formula	space group	system	functional	remark	result	experimental value
Y3Sc3Al2N8	#160	-	DFT-PBEsol	-	bulk elastic modulus 198 GPa	-
hexagonal strontium nickelate	#194	-1.5% uniaxial strain parallel to [1-100]	PET-OMat-S+D3(BJ) (machine-learned potential)	-	atomic volume 11.8 Å3/atom	-
VTeSe	#164	constrained to the SnTeSe lattice	DFT-HSE06	-	net magnetization 0.46 μB/atom	-
WO2 (tungsten dioxide)	#15	-	revTPSS	doubtful: it includes the strain energy of another functional's geometry	E_form -1.70 eV atom⁻¹	WO2 (P21/c): formation enthalpy -137 kcal/mol
BaZrN2	#166	(10-10)-plane biaxial strain: +1.6%	DFT-r2SCAN	-	lattice parameter a 3.409 angstrom; unit-cell edge length c 19.21 angstrom; mass density 6.533 g/cm3; mean nearest-neighbour (NN) spacing 2.417 angstrom; distance from nitrogen to the closest atom in its first coordination shell 2.282 angstrom; first-shell N bond distance (max.) 2.318 angstrom	-
MAX-phase Zr2InN	-	+1% uniaxial strain parallel to [0001]	DFT-r2SCAN	-	atomic volume 17.6 Å3/atom	-
ZnGeAs2 (zinc germanium arsenide)	#43	-	DFT (LDA)	doubtful: the gap is so narrow that the bands may be crossed or inverted	calculated VBM–CBM gap 0.04 eV	ZnGeAs2 (chalcopyrite, I-42d): band gap 1.16 eV
PtTl2F6	P-3m1	-3% uniaxial strain along [1-100]	DFT-HSE06	-	calculated VBM–CBM gap 3.77 eV	-
NiAl2	#225	constrained to the PdAl2 lattice	DFT (LDA)	-	elastic Debye temperature θ_D 440.9 K	-
Zr2AlB	#166	-	DFT-PBEsol	-	density of states N(E) averaged over approximately E_F ± 0.2 eV 0.586 states/eV per atom; average band velocity magnitude at E_F 3.832 10⁵ m/s	-
C10H9IN2O	#2	-	rVV10	-	bulk elastic modulus 13 GPa	-
ordered Sr0.25Ca0.75Po	#221	-	DFT-PBEsol	-	atomic volume 35.0 Å3/atom	-
InSnO3	#162	-	DFT-r2SCAN	-	elastic constant C13 58.77 GPa; elastic constant C33 120.4 GPa; elastic constant C44 17.63 GPa; Poisson's ratio (Hill) 0.348; isotropic aggregate V_P 4.959 km/s; S-wave velocity of the polycrystalline material 2.396 km/s	-
IrGe	#216	-	DFT-HSE06	-	E_form 0.16 eV atom⁻¹	IrGe (Pnma): formation enthalpy -66.2 kJ/mol (by direct synthesis calorimetry)
SmOBr (samarium oxybromide)	#166	-	DFT-PBEsol	-	E_form -2.72 eV atom⁻¹	SmOBr (P4/nmm): formation enthalpy -941.3 kJ/mol (with estimated heat capacities, at 298 K, by Knudsen effusion)
C15 uranium dialuminide	-	+0.8% uniaxial strain parallel to [001]	PET-OMat-S (machine-learned potential)	-	frequency of the lowest Γ-point optical mode (negative values denote imaginary frequencies) 52.98 cm^-1	-
Mg2AlTaO6	R3	on the lattice of Mg2ScTaO6	DFT-r2SCAN	-	calculated smallest direct gap 4.932 eV	-
FeNb2O6 (iron(II) niobate)	#136	-	CHGNet 0.3.0 (machine-learned potential)	without LO-TO splitting	highest-frequency Γ mode without LO–TO splitting 767 cm^-1	-
NaNbS2	#187	-	DFT-r2SCAN	-	m_h* (harmonic average over directions) 0.645 mₑ	-
SnSeTe	#164	-	rev-vdW-DF2	-	atomic volume 28.1 Å3/atom	-
Mn2Fe2Pt3	#44	-	DFT-HSE06	-	density of states N(E) averaged over approximately E_F ± 0.2 eV 0.423 states/eV per atom; spin polarisation near the Fermi level -22.86 %; largest local magnetic moment (spin contribution) 3.814 μ_B	-
Fe3Pt4Si	#139	-	DFT-PBEsol	without LO-TO splitting	highest-frequency Γ mode without LO–TO splitting 296 cm^-1	-
Sr4Ni3P	#25	-	DFT-PBEsol	-	atomic volume 24.8 Å3/atom	-
PrMo2Si2C	#123	-	DFT-r2SCAN	-	atomic volume 16.2 Å3/atom	volume 16.01 Å³/atom (295 K, diffraction)
CuSn4	#152	-	PET-OMat-S (machine-learned potential)	-	E_form 0.03 eV atom⁻¹	-
BaAgAlF6	#149	-	PET-MAD-S 1.6 (machine-learned potential)	-	elastic constant C44 26.28 GPa; Poisson's ratio (Hill) 0.390; isotropic aggregate V_P 4.178 km/s; S-wave velocity of the polycrystalline material 1.776 km/s; elastic Debye temperature θ_D 235.9 K	-
Mg3Pd4In2	#164	-	DFT-r2SCAN	-	atomic volume 17.0 Å3/atom	-
Hf2Zr2Al3	#191	(0001)-plane biaxial strain: +2%	DFT-HSE06	-	atomic volume 19.9 Å3/atom	-
CoPtPdSi3	#99	at a pressure of 20 GPa	DFT-PBEsol	-	atomic volume 11.8 Å3/atom	-
MoPt12	Im-3	-	PET-OMat-S (machine-learned potential)	without LO-TO splitting	highest-frequency Γ mode without LO–TO splitting 210 cm^-1	-
C12H6S6	#15	-	vdW-DF3-opt1	-	calculated smallest direct gap 0.960 eV	-
CdGaAsSe	#160	-	DFT-r2SCAN	-	calculated smallest direct gap 0.579 eV	-